First-principles data

orthorhombic TiGa [Cmcm]
functional: GGA-PBEsol
formation energy: -0.5 eV/atom

tetragonal RbCuCl$_{2}$F [I4/mcm]
functional: r²SCAN
largest atomic moment: 0.61 μB
magnetisation: 0.00 T
lead of parallel spins over the best other order: -115 meV per magnetic atom

orthorhombic BaCu$_{2}$S$_{2}$
functional: GGA-PBE
volume: 20 Å³/atom
lab value: volume = 19.51 Å³/atom (diffraction)

orthorhombic PbMnF$_{4}$ [Fdd2]
functional: a study of an altermagnet's splitting in HSE06 (with PBE+U's k-mesh correction)
mean altermagnetic splitting in HSE06: 0.030 eV

Bi3TaO7 [P-1]
functional: r²SCAN
volume: 15 Å³/atom

tetragonal RbYV$_{2}$O$_{6}$ [P4/mmm]
functional: r²SCAN+U
largest atomic moment: 0.71 μB
magnetisation: 0.00 T
lead of parallel spins over the best other order: -20 meV per magnetic atom

Na3TaS4 [I-43m]
functional: GGA-PBE
net magnetic moment: 0.0 μB/atom

orthorhombic MnFeNbO$_{6}$ [Pna2$_{1}$]
functional: r²SCAN+U
density: 4.78 g/cm³
energy above competing phases: 82 meV/atom

cubic NbCoRuBe [F$\bar{4}$3m]
functional: r²SCAN
net magnetic moment: 0.0 μB/atom

orthorhombic Cs$_{3}$Al$_{2}$Cr$_{4}$F$_{21}$ [C222$_{1}$]
functional: a learned potential, harmonic, on a structure that the potential relaxed and DFT didn't
lowest optical phonon at Γ (negative if imaginary) by a learned potential: 26 cm⁻¹
highest phonon at Γ without the LO shift by a learned potential: 721 cm⁻¹
lowest phonon among the waves that double the cell (negative if imaginary) by a learned potential: -52 cm⁻¹
most imaginary phonon (negative, or 0 if there is none) by a learned potential: -52 cm⁻¹
top of the phonon spectrum by a learned potential: 734 cm⁻¹

γ-phosphorus(V) nitride
functional: r²SCAN
formation energy: -0.3 eV/atom
lab value: P3N5 (phase not stated): formation enthalpy = -0.387 eV/atom (298 K)

cubic RbNiCrF$_{6}$ [F$\bar{4}$3m]
functional: r²SCAN+U
largest atomic moment: 2.46 μB
magnetisation: 0.47 T
lead of parallel spins over the best other order: 12 meV per magnetic atom

o-MAX TiMo$_{2}$AlC$_{2}$
functional: r²SCAN
formation energy: -0.5 eV/atom

orthorhombic Ca$_{6}$PdPb [Immm]
functional: r²SCAN
formation energy: -0.4 eV/atom

tetragonal potassium orthomolybdate [I4$_{1}$/a]
functional: r²SCAN
formation energy: -2.2 eV/atom
lab value: K2MoO4 (monoclinic, C2/m): formation enthalpy = -1499 kJ/mol

SiPN3 [Cc]
functional: HSE06
calculated least direct gap: 5.89 eV

Ir2HfSi [Cmcm]
functional: r²SCAN
volume: 15 Å³/atom

monoclinic FeVO$_{3}$F [Cc]
functional: r²SCAN+U
volume: 10 Å³/atom

triclinic SrScCl$_{5}$ [P$\bar{1}$]
functional: r²SCAN
volume: 29 Å³/atom

orthorhombic MoBrF$_{2}$ [Immm]
functional: r²SCAN+rVV10
net magnetic moment: 0.0 μB/atom

Zr4MoBeSi2 [I4/mcm]
functional: r²SCAN
formation energy: -0.6 eV/atom

cubic Sr$_{2}$AgSb [Fm$\bar{3}$m]
functional: r²SCAN
volume: 31 Å³/atom

népouite (1:1 nickel phyllosilicate) [P31m], transition: Curie
functional: r²SCAN+rVV10 fit to orders, mean field
mean-field Curie temperature by the fit to orders: 51 K

B33 HfNi [Cmcm], no spin
functional: r²SCAN
density: 12.32 g/cm³
cohesive energy: 6.01 eV/atom
states at Fermi level: 0.561 per eV per atom

ZrCu2P2 [P-3m1]
functional: r²SCAN
bulk modulus: 138 GPa

tetragonal NaMg$_{2}$NSe [P4/mmm]
functional: r²SCANh
net magnetic moment: 0.0 μB/atom

Sr2CoO4 [I4/mmm]
functional: r²SCAN+rVV10
formation energy: -2.4 eV/atom

cubic U$_{4}$Ru$_{7}$As$_{6}$ [Im$\bar{3}$m]
functional: r²SCAN
volume: 17 Å³/atom
lab value: volume = 16.85 Å³/atom (diffraction)

chalcopyrite lithium gallium ditelluride, start: r²SCAN
functional: G0W0@r²SCAN
least direct gap by G0W0 from r2SCAN: 3.04 eV
excess of the least direct gap over the band gap by G0W0 from r2SCAN: 0.09 eV
lab value: band gap = 2.31 eV (chalcopyrite)

trigonal NaTe$_{3}$ [P$\bar{3}$c1]
functional: r²SCAN
volume: 33 Å³/atom

Ba4NI5 [I222]
functional: r²SCAN+rVV10
volume: 45 Å³/atom

KBa2Zn3Si3 [P-62m]
functional: GGA-PBE
density: 4.06 g/cm³
energy above competing phases: 61 meV/atom
cohesive energy: 2.65 eV/atom
states at Fermi level: 0.23 per eV per atom